Q: What does r2SCAN give for a neutral titanium self-interstitial ($\mathrm{Ti_{i}}$) in hexagonal TaTiSe$_4$ (P$\bar{6}$m2) (24-atom cell)?
A: The density of states within about 0.4 eV of the Fermi energy is 0.566 states/eV per atom.

Task: estimate the PBE result for dhcp aluminum.
Answer: mean atomic volume 16.5 A^3/atom
In experiments on Al (Fm-3m), the volume is 16.41 Å³/atom (diffraction).